Calculated properties

## ordered In0.5Sc0.5N (R3m, No. 160)
LDA results
calculated smallest direct gap: 1.459 eV

## rock-salt PbSe (Fm-3m, No. 225)
GW (G₀W₀@PBEsol) results
calculated smallest direct gap: 0.591 eV
experiment: smallest direct gap 0.29 eV (rocksalt, 300 K, direct)

## LiMgAs (F-43m), at 10 GPa
GW (G₀W₀@PBEsol) results
calculated smallest direct gap: 3.551 eV

## ZnHgBeTe3 (P3m1, No. 156)
HSE06@PBE results
calculated smallest direct gap: 1.395 eV

## SiC (P-6m2, No. 187)
PBEsol results
calculated smallest direct gap: 2.655 eV
experiment: SiC (cubic, F-43m): smallest direct gap 6.0 eV (300 K)

## magnesite (MgCO3), at 9 GPa
rev-vdW-DF2 results
calculated smallest direct gap: 5.523 eV

## tetragonal PbTiO3 (P4mm), at 5 GPa
PBEsol results
calculated smallest direct gap: 1.748 eV

## rhombohedral LaAlO3 (R-3c), at 9 GPa
BLYP results
calculated smallest direct gap: 3.986 eV
experiment: LaAlO3 (R-3c) at ambient pressure: band gap 5.6 eV (single crystal, optical measurement)

## tetragonal BaO2 (I4/mmm, No. 139)
GW (G₀W₀@PBE) results
calculated smallest direct gap: 3.896 eV

## BAlN2 (R-3m, No. 166)
r²SCAN results
calculated smallest direct gap: 3.951 eV

## 2H-AlN, +4.5% biaxial strain in the (0001) plane
PBEsol results
calculated smallest direct gap: 3.199 eV
experiment: unstrained AlN (wurtzite, P63mc): band gap 6.2 eV (298 K)

## Rb2S (Fm-3m, No. 225), on the lattice of Rb2Se
PBE+D2 results
calculated smallest direct gap: 2.124 eV

## SiSe2 (P41212, No. 92)
HSE06@PBE results
calculated smallest direct gap: 2.952 eV

## B6P (R-3m)
GLLB-SC results
calculated smallest direct gap: 3.829 eV

## GaBP2 (P3m1, No. 156), +3% biaxial strain in the (0001) plane, other dimensions held
PBEsol results
calculated smallest direct gap: 0.744 eV

## Ga2HgSe4 (I-4, No. 82), on the lattice of HgGa2S4
HSE06@PBE results
calculated smallest direct gap: 1.969 eV
experiment: unstrained Ga2HgSe4 (thiogallate, I-4): smallest direct gap 1.95 eV (300 K, optical)